Calculated properties

compound  symmetry  system  functional  E_f [eV per atom]  lab value
Ni2AsO6  P312  -  DFT (r2SCAN)  -1.0  -
bismuth tantalate  I41/amd  -  DFT (r2SCAN)  -2.2  -
KNaLiP  P21/m  -  LAK  -0.5  -
lutetium nickelate  Pnma  -  DFT (PBE)  -2.1  -
AgTl2SbS4  Cc  -  r2SCAN+rVV10  -0.3  -
Ni2NaTeO6  R3  -  r2SCAN+rVV10  -1.3  -
MgTiN2  R-3m  -  DFT (r2SCAN)  -1.6  -
bismuth bromide  P21/c  -  r2SCAN+D4  -0.8  formation enthalpy = -276 kJ/mol, or -0.715 eV per atom (at 298 K)
Sn5Sr3  Cmcm  -  DFT (r2SCAN)  -0.6  -
mercuric bromide  C2/m  -  r2SCAN+D4  -0.6  HgBr2 (Cmc21): formation enthalpy = -170.7 kJ/mol, or -0.5897 eV/atom (298 K)
FeMnGe  P-3m1  -  r2SCAN+rVV10  -0.1  -
PdVSi  Pnma  -  DFT (r2SCAN)  -0.6  -
AuAgCs2Br6  Fm-3m  -  r2SCAN+rVV10  -1.1  -
GaNaK2As2  Ibam  -  HSEsol  -0.6  -
Pt2SeS  P-4m2  -  hybrid DFT (HSE06)  -0.5  -
rubidium hexafluorosilicate  Fm-3m  -  DFT (r2SCAN)  -3.4  formation enthalpy = -2838 kJ/mol, or -3.268 eV/atom (single crystal, 298 K)
Pt2Ta  Immm  -  DFT (r2SCAN)  -0.8  -
LiTeO2Br  P21/m  -  r2SCAN+rVV10  -1.4  -
Nb7O11  P-4m2  -  DFT (r2SCAN)  -2.5  -
Pm2S  P-3m1  -  r2SCAN+rVV10  -1.5  -
Al2VBO6  Pnma  -  r2SCAN+U  -3.0  -
orthorhombic perovskite CoCaO3  -  -  DFT (r2SCAN)  -2.0  -
Ac4S3F2  R-3m  -  r2SCAN+rVV10  -2.8  -
Be3CdTe4  I-42m  -  DFT (PBE)  -0.3  -
BiLa2I5  C2/m  -  r2SCAN+D4  -1.6  -
sodium triborate  P21  -  DFT (PBE)  -2.4  Na2B6O10 (phase not stated): formation enthalpy = -4580.6 kJ/mol
CdAu  I213  -  DFT (r2SCAN)  -0.1  CdAu (phase not stated): formation enthalpy = -9.28 kcal/mol, or -0.201 eV/atom (298.15 K)
TiCsTe2  C2/m  -  DFT (r2SCAN)  -1.0  -
SnLiF3  R3m  -  rev-vdW-DF2  -2.6  -
half-Heusler AlLiGe  -  -  DFT (PBE)  -0.2  -
spinel zinc cobaltite  -  spin-paired calculation  r2SCAN+U  -1.4  -
NaPt  P63/mmc  -  DFT (r2SCAN)  -0.3  -